DFT results

Calculations on LiZn2GaCl6 in C2/c, no. 15 with r2SCAN+rVV10 yield a calculated energy band gap of 3.64 eV.
Calculations on InMo3Se3 in P63/m, no. 176 with hybrid DFT (HSE06) yield a calculated energy band gap of 0.00 eV. When it is measured, the band gap is 0 eV (a metal, no gap).